With MACE-MPA-0 (machine-learned potential), we obtain for Ti3Nb3Al2C4 (space group P3m1) a volume of 13.2 Å³ per atom.
With MACE-MPA-0 (machine-learned potential), we obtain for Au1 Cu1 In1 Zr2 (space group Cmmm) a wavenumber of the lowest-lying optical phonon at the Brillouin zone centre (negative if imaginary) of 58.56 1/cm.
Calculations on C8 Mo1 Si7 (space group R3m) (under an applied pressure of 4 GPa) with BLYP yield a calculated energy gap of 0.00 eV.
With DFT-PBEsol, we obtain for PtHg2GaPb2 (space group R-3m) a mean density of states in a window of roughly ±0.2 eV centred on EF of 0.381 states/eV per atom.
Calculations on Zn5HgS6 (space group P3m1) (on the lattice of Cd5HgS6) with DFT-PBEsol yield an effective mass of electrons of 0.09 mₑ.
With DFT-PBE, we obtain for Ge1 Si5 W3 (space group Fmm2) (uniaxial [001] strain of -2%) an E_strain of 8.550 meV per atom and a σ (uniaxial, tension positive) of -10.06 GPa.
With GW (G₀W₀@LDA), we obtain for 3C-SiC (+1.5% biaxial strain parallel to (001), zero out-of-plane strain) a calculated minimum direct band gap of 5.627 eV. In experiments on unstrained SiC (cubic, F-43m), the smallest direct gap is 6.0 eV (300 K).
With DFT-PBEsol, we obtain for Cu1 Li2 Na1 O2 (space group I4mm) ((001) biaxial strain, ε = -3%) a calculated minimum direct band gap of 2.875 eV.
Calculations on Al1 Sb2 Sc1 (space group P4/mmm) with DFT-PBEsol yield a formation enthalpy of -0.39 eV atom⁻¹.
Calculations on GaInAsSb (space group C2/m) with DFT (LDA) yield a mean density of states in a window of roughly ±0.2 eV centred on EF of 0.381 states/eV per atom.
With r²SCAN+rVV10, we obtain for Ti1 W2 (space group Cmmm) a volume of 15.8 Å³ per atom.
Calculations on Ga4 Na9 (space group Cmcm) (+3% biaxial strain parallel to (001), zero out-of-plane strain) with DFT (r2SCAN) (remark: doubtful) yield a mean density of states in a window of roughly ±0.4 eV centred on EF of 0.361 states/eV per atom.
Calculations on Ge2 Ni1 Pt5 Si2 (space group Cm) with DFT-PBEsol yield a D(EF) of 0.385 states/eV per atom.
With MS2, we obtain for Ge1 O8 Si2 Zr1 (space group Imm2) an effective mass of electrons of 0.41 mₑ.
Calculations on Ni2 O8 Si2 Sr1 (space group P-3m1) with PBE+U yield a lattice parameter a of 5.448 Å and a cell length c of 7.848 Å.
Calculations on Hf2 N4 Si1 (space group Imma) with PET-OMat-S (machine-learned potential) yield a wavenumber of the lowest-lying optical phonon at the Brillouin zone centre (negative if imaginary) of -156.5 1/cm.
Calculations on Br4 Tl1 Y1 (space group Cmmm) (+2.25% [001] uniaxial strain, lateral dimensions fixed) with DFT-PBEsol (remark: without LO-TO splitting) yield a highest-frequency Γ mode without LO–TO splitting of 191 1/cm.
Calculations on Ga3 In1 S4 (space group P3m1) with PET-MAD-S 1.6+D3(BJ) (machine-learned potential) yield a bulk modulus of 38 GPa.
With DFT-PBEsol, we obtain for Co1 Ge1 Ni1 Si1 (space group Pmc21) (uniaxial [100] strain of -1.5%) a lattice parameter a of 3.178 Å, a cell length b of 5.841 Å, a cell length c of 5.256 Å, a density of 7.432 g/cm³, an avg. NN distance rNN of 2.282 Å and a minimum distance from Co to its nearest neighbors of 2.292 Å.
Calculations on hexagonal Li3Sb (under an applied pressure of 1.5 GPa) with DFT-PBEsol yield a ΔV/V0 of -4.513 %.
With PET-OMat-S (machine-learned potential), we obtain for Co1 Ni1 O4 Pd2 (space group P2/m) (uniaxial [001] strain of -4.5%) a volume of 10.8 Å³ per atom.
With SCAN, we obtain for Ag a volume of 16.9 Å³ per atom. In experiments on it, the volume is 17.06 Å³/atom (diffraction).
With revPBE, we obtain for Al1 As2 In6 P5 (space group R3m) a volume of 27.4 Å³ per atom.
With PBE+D3(BJ), we obtain for Cr1 I2 (space group P21) (uniaxial [100] strain of -3%) (remark: doubtful: the gap is so narrow that the bands may be inverted) an effective mass of electrons of 0.89 mₑ.